r²SCAN+D3(BJ)-ATM run on Ta3MoSnP3 (space group #38) finished: cell volume per atom = 16.7 Å³ per atom
LDA run on BaMg2In2 (space group #139) finished: cell volume per atom = 27.9 Å³ per atom
PBEsol run on IrCu3 (space group Pmmm) finished: cell volume per atom = 12.2 Å³ per atom
PBEsol run on CuInS2 (space group #156) finished: cell volume per atom = 20.8 Å³ per atom [measured: CuInS2 (I-42d): volume 21.20 Å³/atom (diffraction)]
BEEF-vdW run on Sc3S2 (space group #166) finished: cell volume per atom = 19.7 Å³ per atom
r2SCAN run on Pd3InC (space group Pm-3m) finished: cell volume per atom = 14.5 Å³ per atom
r²SCAN-L run on Ba2VSbO6 (space group #225) finished: cell volume per atom = 13.3 Å³ per atom
mBEEF run on VZrCN (space group #109) finished: cell volume per atom = 10.7 Å³ per atom
PET-MAD-S 1.6 (machine-learned potential) run on MgZr2Si (space group P4/mmm) finished: cell volume per atom = 19.1 Å³ per atom
r2SCAN run on RaSrSTe (space group #160) finished: cell volume per atom = 36.9 Å³ per atom
PBEsol run on Au4SnSiBi4 (space group #6), +0.75% biaxial strain in the (001) plane finished: cell volume per atom = 25.2 Å³ per atom
BEEF-vdW run on SrAg2GaSn (space group Imm2) finished: cell volume per atom = 25.0 Å³ per atom
PBEsol run on ordered Mg0.25Zn0.75Te (space group #160) finished: cell volume per atom = 29.2 Å³ per atom
rVV10 run on SnVS4 (space group #160) finished: cell volume per atom = 20.5 Å³ per atom
PET-OMat-S (machine-learned potential) run on Y4LaAl5 (space group #123) finished: cell volume per atom = 24.1 Å³ per atom
PBEsol+D3(BJ) run on NaLiZnGeSe4 (space group #7) finished: cell volume per atom = 24.2 Å³ per atom